1. Na2PdSe2 (space group Cmc21), (100) surface, 7.4 Å film: r²SCAN theoretical smallest direct gap 0.658 eV
2. FrGaSSe (space group P-1), (100) surface, 11.1 Å film: GGA-PBEsol theoretical smallest direct gap 2.323 eV
3. monoclinic Hf2Pt3S7Se3 (space group Cm, No. 8), 2D slab, number of layers: 2: HSE06+D3(BJ) theoretical smallest direct gap 1.463 eV, hole mass (harmonic mean over directions) 0.262 m_e
4. tetragonal NaBeP (space group P4/nmm, No. 129), (1 0 0) surface, film 11.2 angstroms in thickness: N12-SX theoretical smallest direct gap 2.070 eV
5. Y2CI2 (space group P-3m1): HSE06+D3 theoretical smallest direct gap 1.622 eV, hole mass (harmonic mean over directions) 0.463 m_e
6. monoclinic Nb2Mo3Se10 (space group Cm, No. 8), 2D slab, 1L: rev-vdW-DF2 theoretical smallest direct gap 0.228 eV
7. orthorhombic InAlS2Se (space group Cmc2_1, No. 36), 2D slab, number of layers: 2: GW (G₀W₀@PBE) theoretical smallest direct gap 3.254 eV
8. orthorhombic ordered InAs0.5Sb0.5 (space group Pmc2_1, No. 26), (1 1 0) surface, film 15.4 angstroms in thickness: GGA-PBEsol theoretical smallest direct gap 0.380 eV; vs measured: InAs0.5Sb0.5 (alloy, zinc blende, F-43m): band gap 0.11 eV (film, 5 K, magneto-infrared transmission)
9. trigonal HfTi2Se6 (space group P-31m, No. 162), 2D slab, 1L: r²SCAN+D3(BJ) (remark: doubtful: the gap is so narrow that the bands may be crossed or inverted) theoretical smallest direct gap 0.508 eV
10. ScBiO3 (space group P21/c), (001) surface, 15.0 Å film: HISS theoretical smallest direct gap 4.610 eV
11. SrTcO3 (space group C2/m), (100) surface, 18.2 Å film: HLE17 theoretical smallest direct gap 0.542 eV
12. ScGeBiTe4 (space group R3m), sheet, 1 layer: evGW0@r²SCAN theoretical smallest direct gap 1.544 eV
13. Cs2CeCl6 (space group P-3m1), (0001) surface, 12.0 Å film: N12-SX theoretical smallest direct gap 4.063 eV
14. rhombohedral BaSrNCl (space group R3m, No. 160): TASK theoretical smallest direct gap 2.684 eV
15. monoclinic Cs2Cd2SPo2 (space group C2/m, No. 12), (0 1 0) surface, film 7.1 angstroms in thickness: BLYP theoretical smallest direct gap 1.437 eV
16. trigonal Pb2SnSTe2 (space group P-3m1, No. 164), (11-20) surface, film 4.4 angstroms in thickness: HSEsol theoretical smallest direct gap 1.714 eV
17. trigonal NaCuBrI (space group P3m1, No. 156): HSE theoretical smallest direct gap 2.870 eV
18. trigonal InAl3N2As2 (space group P3m1, No. 156), (11-20) surface, film 3.6 angstroms in thickness: r²SCAN theoretical smallest direct gap 2.346 eV
19. monoclinic InGa3Al2As6 (space group C2, No. 5): r²SCAN theoretical smallest direct gap 1.295 eV
20. monoclinic In2Po5 (space group C2/m, No. 12), 2D slab, 1L: HSE06+D3 theoretical smallest direct gap 1.696 eV
21. trigonal Ce2N2Se (space group P-3m1, No. 164), (10-11) surface, film 6.1 angstroms in thickness: HSE theoretical smallest direct gap 1.517 eV
22. t-LaNbO4, (1 0 1) surface, film 9.7 angstroms in thickness: HSE12s theoretical smallest direct gap 5.613 eV; vs measured: LaNbO4 (C2/c): optical gap 4.35 eV (from a fit that allows for excitons, at an unstated temperature, by diffuse reflectance, on a powder)
23. SrBiO2Cl (space group P21/m), (010) surface, 6.3 Å film: r²SCAN+D4 theoretical smallest direct gap 3.679 eV; vs measured: bulk SrBiO2Cl (Cmcm): band gap 3.5 eV (powder)
24. orthorhombic CsAlH2 (space group Cmcm, No. 63), (1 0 0) surface, film 14.8 angstroms in thickness: N12-SX theoretical smallest direct gap 0.686 eV
25. GaNbO4 (space group P2/c), (010) surface, 11.1 Å film: r²SCAN theoretical smallest direct gap 3.168 eV
26. tetragonal CsCl2 (space group I4/mmm, No. 139): HSE theoretical smallest direct gap 4.102 eV
27. monoclinic ZrSn2S2Se4 (space group Cm, No. 8), 2D slab, number of layers: 2: rSCAN theoretical smallest direct gap 1.152 eV
28. tetragonal Cs2SCl4Br2 (space group I4/mmm, No. 139), (1 0 1) surface, film 11.9 angstroms in thickness: HSE03 theoretical smallest direct gap 2.768 eV
29. monoclinic W3MoS4Te4 (space group Cm, No. 8), 2D slab, number of layers: 2: SOGGA theoretical smallest direct gap 1.252 eV
30. monoclinic CsAlSe2 (space group C2/c, No. 15): WC theoretical smallest direct gap 2.693 eV
31. rhombohedral CsHSe (space group R3m, No. 160), (11-20) surface, film 11.2 angstroms in thickness: HSE theoretical smallest direct gap 3.686 eV
32. rhombohedral OsTlO3 (space group R-3, No. 148), (11-20) surface, film 10.7 angstroms in thickness: HSE (remark: doubtful: the gap is so narrow that the bands may be crossed or inverted) theoretical smallest direct gap 0.115 eV